Simulation summary

Calculations on hafnium zirconate [P2₁/c, no. 14] ([001], [010] shear strain component = +1.12%) with LDA yield a computed direct band gap of 3.667 eV.
With HSE06@PBE, we obtain for an atomically thin sheet of ZrHf₂S₄Se₂ (uniaxial ε = +1.6% along the shortest lattice translation) a computed direct band gap of 2.178 eV.
Calculations on GeSc2SeTe3 [Imm2] (-2.25% biaxial strain in the (100) plane) with RPBE (remark: doubtful: the gap is so narrow that the bands may be crossed or inverted) yield a computed direct band gap of 0.118 eV.
With HSE06@PBE, we obtain for GaB₅N₆ [P6̄2m, no. 189] ((112̄0) in-plane biaxial strain of -2.4%, no out-of-plane cell relaxation) a computed direct band gap of 5.318 eV.
Calculations on ZnSiN2 [P3m1] (at 6 GPa) with r2SCAN0 yield a computed direct band gap of 3.027 eV.
Calculations on AlGa₃As₄ [I4̄2m, no. 121] (uniaxially strained by +1% along [100]) with SCAN yield a computed direct band gap of 1.046 eV. Experiment gives Ga0.75Al0.25As (alloy, F-43m) a band gap of 1.81 eV (film, 300 K, direct, reflectivity).
Calculations on Ruddlesden-Popper distrontium stannate [I4/mmm, no. 139] (+1.6% isotropic strain within the (110) plane) with HSE06@PBE yield a computed direct band gap of 4.635 eV. When unstrained Sr2SnO4 (Cmce) is measured, the optical gap is 4.6 eV (roughly, at an unstated temperature, by optical absorption).
Calculations on Sn₂SSe₃ [P2/m, no. 10] with HSE06@PBE (remark: doubtful) yield a computed direct band gap of 1.359 eV.
With HSE06@PBE, we obtain for β-trisilicon tetranitride [P6₃/m, no. 176] ([0001], [112̄0] shear strain component = +6.75%) a computed direct band gap of 5.980 eV. In the lab, unstrained Si3N4 (c (cubic), Fd-3m) shows a band gap of 4.8 eV.
With HSE06@PBE, we obtain for 10H-zinc(II) sulfide (+1.6% isotropic strain within the (101̄0) plane) a computed direct band gap of 3.217 eV. In experiments on unstrained ZnS (β, F-43m), the band gap is 3.6 eV (0 K).
Calculations on yttrium monoaluminate [I4/mcm, no. 140] with PBE yield a computed direct band gap of 3.716 eV.
With GLLB-SC, we obtain for YTaO4 [P21] (+2.4% biaxial strain in the (001) plane) a computed direct band gap of 5.546 eV. In the lab, unstrained YTaO4 (C2/c) shows an optical gap of 5.0 eV (single crystal, absorption edge from Tauc plots of polarized transmittance).
With PBE0, we obtain for GeSi₂O₆ [C2, no. 5] a computed direct band gap of 7.414 eV.
Calculations on Ga₄Te₃Se [P3m1, no. 156] (+1.5% isotropic strain within the (0001) plane) with PBE+D3(BJ) yield a computed direct band gap of 0.247 eV.
Calculations on GaInSe₂ [R3m, no. 160] with GW (G0W0@PBE) yield a computed direct band gap of 1.133 eV.
Calculations on SnZnO₂ [P4mm, no. 99] (lattice fixed to that of CdSnO₂) with r2SCAN+rVV10 yield a computed direct band gap of 2.036 eV.
Calculations on GaInAl₂O₆ [P3̄m1, no. 164] with PBE0@PBE yield a computed direct band gap of 5.427 eV.
Calculations on tetragonal BaTiO3 [P4mm] (-1% biaxial strain in the (001) plane) with HSE06 yield a computed direct band gap of 3.724 eV. When unstrained BaTiO3 (tetragonal, P4mm) is measured, the smallest direct gap is 3.13 eV (single crystal, 298 K, from k^2 extrapolation, optical absorption edge).
Calculations on ZnMg₃O₄ [R3̄m, no. 166] (uniaxially strained by +1% along [112̄0]) with r2SCANh yield a computed direct band gap of 4.725 eV.
With PBE0, we obtain for AsTaO₄ [Pnna, no. 52] a computed direct band gap of 4.979 eV.
Calculations on AlIn₄P₂Sb₃ [Imm2, no. 44] (-1% isotropic strain within the (001) plane) with SCAN (remark: doubtful: the gap is so narrow that the bands may be crossed or inverted) yield a computed direct band gap of 0.059 eV.
Calculations on Sn2GeSiO8 [Pmmm] (+1.6% uniaxial strain along [100], other dimensions held) with PBE yield a computed direct band gap of 0.703 eV.
Calculations on aluminum orthophosphate [I4̄, no. 82] ((001) in-plane biaxial strain of -2.25%, no out-of-plane cell relaxation) with HSE06@PBE yield a computed direct band gap of 7.832 eV.
Calculations on HgCd₅S₆ [P3m1, no. 156] with HSE06@PBE yield a computed direct band gap of 1.621 eV.
Calculations on germanium oxide [Pccn, no. 56] (+4.5% isotropic strain within the (001) plane) with HSE06@PBE yield a computed direct band gap of 4.625 eV. Measurements on unstrained GeO2 (rutile, P42/mnm) find a band gap of 4.68 eV (10 K, optical absorption).
With r2SCAN, we obtain for antifluorite dipotassium selenide a computed direct band gap of 2.681 eV.
Calculations on hafnium germanate [P4̄2₁m, no. 113] (-1.2% isotropic strain within the (001) plane) with PBE0@PBE yield a computed direct band gap of 5.264 eV.
Calculations on an atomically thin sheet of InBiSe₃ with PBEsol yield a computed direct band gap of 1.484 eV.
With LDA, we obtain for WMoSe2Te2 [P-6m2] (-1% uniaxial strain along [11-20]) a computed direct band gap of 0.733 eV.
With r2SCAN, we obtain for alpha-cristobalite SiO2 [P41212] a computed direct band gap of 6.214 eV. As measured, SiO2 (P42/mnm) has an optical gap of 8.75 eV (single crystal, 290 K, optical absorption threshold).
With LDA, we obtain for InScN₂ [R3̄m, no. 166] ((0001) in-plane biaxial strain of -3.6%, no out-of-plane cell relaxation) a computed direct band gap of 2.715 eV.
With HSE06@PBE, we obtain for CdSbS₂Br [C2/m, no. 12] (uniaxially strained by -3% along [100]) a computed direct band gap of 2.293 eV.